Calculated properties

r2SCAN run on Sr2PdAu3Ga4 (space group P-4m2) finished: calculated fundamental gap including spin–orbit effects = 0.00 eV
r2SCAN run on BaIrSi3 (space group I4mm) finished: calculated fundamental gap including spin–orbit effects = 0.00 eV
r²SCAN+rVV10 run on Ba2Bi3 (space group Immm) finished: calculated fundamental gap including spin–orbit effects = 0.00 eV [experimental value: band gap = 0 eV (a metal, no gap)]
HSE06 run on Ca2ScInO (space group P4/mmm) finished: calculated fundamental gap including spin–orbit effects = 0.00 eV
r2SCAN run on ScPt2Ga2 (space group P21/m) finished: calculated fundamental gap including spin–orbit effects = 0.00 eV
HSE06 run on SrBi2As2 (space group R-3m) finished: calculated fundamental gap including spin–orbit effects = 0.00 eV
r²SCAN+rVV10 run on BaBi4O6Cl2 (space group I4/mmm) finished: calculated fundamental gap including spin–orbit effects = 0.00 eV
HSE06 run on rock-salt yttrium monobismuthide (space group Fm-3m) finished: calculated fundamental gap including spin–orbit effects = 0.00 eV [experimental value: band gap = 0 eV (metallic, no gap)]
HSE06 run on Y3BiSb2 (space group P-3m1) finished: calculated fundamental gap including spin–orbit effects = 0.00 eV
r2SCAN run on U4PdGa12 (space group Im-3m) finished: calculated fundamental gap including spin–orbit effects = 0.00 eV
r2SCAN run on Sc2PtSi3 (space group Fmmm) finished: calculated fundamental gap including spin–orbit effects = 0.00 eV
r2SCAN run on TiMoIr6 (space group P4/mmm) finished: calculated fundamental gap including spin–orbit effects = 0.00 eV
r²SCAN+rVV10 run on CsThSe2 (space group P63/mmc) finished: calculated fundamental gap including spin–orbit effects = 0.00 eV
HSE06 run on Fr5Pt3N3 (space group P-62m) finished: calculated fundamental gap including spin–orbit effects = 0.00 eV
r2SCAN run on CaPt2InSi (space group P4/nmm) finished: calculated fundamental gap including spin–orbit effects = 0.00 eV
r2SCAN run on K3Cm(AsO4)2 (space group P21/m) finished: calculated fundamental gap including spin–orbit effects = 3.51 eV
r2SCAN run on Mg3Au2Ga3 (space group Cmcm) finished: calculated fundamental gap including spin–orbit effects = 0.00 eV
r2SCAN run on Mg5AuIn4 (space group P4/mmm) finished: calculated fundamental gap including spin–orbit effects = 0.00 eV
r2SCAN run on HfZn2Ge2 (space group Cmcm) finished: calculated fundamental gap including spin–orbit effects = 0.00 eV
r2SCAN run on Pd3Pt3Ga2 (space group Pmmm) finished: calculated fundamental gap including spin–orbit effects = 0.00 eV
r²SCAN+rVV10 run on K2TlSeS (space group P21/m) finished: calculated fundamental gap including spin–orbit effects = 0.00 eV
r2SCAN run on Dy2Pt7In16 (space group Cmmm) (remark: 4f levels left out) finished: calculated fundamental gap including spin–orbit effects = 0.00 eV
HSE06 run on Y4SnTe3 (space group Cmmm) finished: calculated fundamental gap including spin–orbit effects = 0.00 eV
HSE06 run on bismuth arsenide (BiAs) (space group R3m) finished: calculated fundamental gap including spin–orbit effects = 0.00 eV
r2SCAN run on PdPtAgAl (space group P4mm) finished: calculated fundamental gap including spin–orbit effects = 0.00 eV
r2SCAN run on Rh3SbTe (space group Pmc21) finished: calculated fundamental gap including spin–orbit effects = 0.00 eV
r2SCAN run on LaTa4Ge2 (space group Cmmm) finished: calculated fundamental gap including spin–orbit effects = 0.00 eV
r2SCAN run on Ba2Pd5Pt5 (space group Pmmm) finished: calculated fundamental gap including spin–orbit effects = 0.00 eV
r2SCAN run on AuIn (space group Pnma) finished: calculated fundamental gap including spin–orbit effects = 0.00 eV [experimental value: AuIn (phase not stated): band gap = 0 eV (a metal, no gap)]
r2SCAN run on Ti2AuGa (space group P4/mmm) finished: calculated fundamental gap including spin–orbit effects = 0.00 eV
r²SCAN+rVV10 run on La2Ge2Bi (space group P4/mbm) finished: calculated fundamental gap including spin–orbit effects = 0.00 eV
r2SCAN run on Ti4Au3Sn2 (space group C2/m) finished: calculated fundamental gap including spin–orbit effects = 0.00 eV